GaP(111)B with a PrH2(111) overlayer | r²SCAN+rVV10 (remark: this method failed a lab check: work of separation) | interface separation energy 2.12 J/m^2
InP(100) with a PtS2(0001) overlayer | r²SCAN+rVV10 | interface separation energy 0.344 J/m^2 | shortest distance across the interface 2.82 angstrom | interfacial dipole 0.0707 eV
TiAl(101)/tetragonal zirconia-type HfO2(001) | r²SCAN+rVV10 | interface spacing 1.20 angstrom
PbS(100) with a hexagonal BN(0001) overlayer, lattice match 3 | r²SCAN+rVV10 | interface separation energy 0.266 J/m^2 | shortest distance across the interface 3.14 angstrom | interfacial dipole -0.132 eV
TlCl(110) on top of hexagonal MoTe2(0001), lattice match 2 | r²SCAN+rVV10 with HSE06 band edges | valence band offset (TlCl relative to MoTe2) -0.671 eV | conduction band offset (TlCl relative to MoTe2) 0.386 eV
GaAs(111)B with a Li3N(10-10) overlayer, lattice match 2 | r²SCAN+rVV10 | interface separation energy 1.69 J/m^2 | shortest distance across the interface 1.85 angstrom | interfacial dipole -2.33 eV
Sr2ZnN2(001) on top of YOF(01-12), lattice match 2 | r²SCAN+rVV10 with HSE06 band edges | valence band offset (Sr2ZnN2 relative to YOF) 4.05 eV | conduction band offset (Sr2ZnN2 relative to YOF) -0.986 eV
AlxGa1−xAs (x = 0.1875)–AlxGa1−xAs (x = 0.9375) heterointerface, strained to GaAs (110) | HSE06 + spin-orbit coupling | conduction band offset (Al0.9375Ga0.0625As relative to Al0.1875Ga0.8125As) 0.000769 eV | valence band offset (Al0.1875Ga0.8125As relative to Al0.9375Ga0.0625As) 0.429 eV | calculated Eg(Al0.1875Ga0.8125As) 1.53 eV | calculated Eg(Al0.9375Ga0.0625As) 1.96 eV
LaOCl on ZrS2 | r²SCAN+rVV10 with HSE06 band edges | conduction band offset (LaOCl relative to ZrS2) 2.87 eV
TiO2(112) [I4_1/amd] with a Ti5Al2C3(0001) overlayer | r²SCAN+rVV10 | shortest distance across the interface 2.04 angstrom | interfacial dipole -0.758 eV
L12 TiAl3 | r2SCAN meta-GGA | B0 116 GPa; vs expt.: TiAl3 (I4/mmm): bulk modulus = 97 GPa (ultrasonic pulse echo)
orthorhombic RuSi2 (110) surface (Cmce) | r2SCAN meta-GGA | workfunction 5.0 eV
Pm-3m SrZrO3(100) on Fd-3m Si(100) | r²SCAN+rVV10 with HSE06 band edges | valence band offset (SrZrO3 relative to Si) -3.81 eV | conduction band offset (SrZrO3 relative to Si) -0.0735 eV
Sc2C(0001) contact on BAs(110), lattice match 3 | r²SCAN+rVV10 with HSE06 band edges (remark: this method failed a lab check: a barrier's change between two metals on one substrate) | electron barrier height 1.67 eV | hole barrier height 0.0861 eV
GaGeTe/SnSe heterobilayer | r²SCAN+rVV10 with HSE06 band edges | conduction band offset (GaGeTe relative to SnSe) -0.601 eV
MgBr2 on Mo0.75W0.25Se2 | HSE06 with r²SCAN's spin-orbit shift | calculated Eg(Mo0.75W0.25Se2) 1.78 eV | calculated Eg(MgBr2) 5.90 eV